Calculated properties

double perovskite strontium yttrium tantalate
functional: DFT-PBE
formation energy per atom: -3.2 eV per atom

full-Heusler Ni₂ZrSn
functional: r²SCAN0
average volume per atom: 15 Å³/atom
experiment: volume 15.45 Å³/atom (diffraction)

TiOCl in Pmmn
functional: HSE06+D3
theoretical smallest direct gap: 2.30 eV
experiment: band gap 2.0 eV (orthorhombic FeOCl type, optical spectroscopy)

tetragonal bismuthyl iodide in P4/nmm
functional: RPBE
remark: it relaxed far from the starting structure
formation energy per atom: -0.9 eV per atom

Ce3Al in P63/mmc
functional: vdW-DF3-opt2
unit-cell parameter a: 6.672 Å
lattice constant c: 5.167 Å
experiment: a = 7.04, c = 5.451 Å (α, hexagonal)

zircon-type yttrium(III) phosphate
functional: PBE+D3
theoretical band gap: 6.0 eV
experiment: optical gap 8.55 eV (powder, 7 K, exciton peak in VUV luminescence excitation spectrum)

Be4Si2O7(OH)2 in Cmc21
functional: LAK
unit-cell parameter a: 8.725 Å
b-axis lattice constant: 15.291 Å
lattice constant c: 4.584 Å
experiment: a = 8.713, b = 15.268, c = 4.568 Å (diffraction, on the paper's own axes)

iridium trisilicide in P6₃mc
functional: HSE06+D3
formation energy per atom: 0.0 eV per atom

CePt₂ in Fd3̄m
functional: r²SCAN+D4
unit-cell parameter a: 7.737 Å
experiment: a = 7.73 Å (polycrystal, X-ray diffraction)

La2MgTiO6 in P21/c, on the r2SCAN structure
functional: DFT-HSE06
theoretical band gap: 4.9 eV

Co2VGa in Fm-3m
functional: vdW-DF3-opt2
unit-cell parameter a: 5.719 Å
experiment: a = 5.786 Å (298 K)

α-beryllium dichloride in Ibam
functional: PBE+D3
formation energy per atom: -1.5 eV per atom
experiment: formation enthalpy -489.9 kJ/mol, or -1.692 eV/atom (α', 298 K)

RbCu2VS4 in Ama2, on the r2SCAN structure
functional: DFT-HSE06
theoretical band gap: 2.1 eV
experiment: band gap 1.45 eV (optical measurement)

chromium monosilicide in P2₁3
functional: BEEF-vdW
Cr spin moment: 0.59 Bohr magnetons

scheelite-type NaIO4 in I41/a
functional: r²SCAN0
average volume per atom: 14 Å³/atom
experiment: volume 14.18 Å³/atom (diffraction)

sulvanite Cu₃VS₄
functional: vdW-DF3-opt2
remark: without LO-TO splitting
maximum zone-center phonon frequency (no LO-TO splitting): 436 cm⁻¹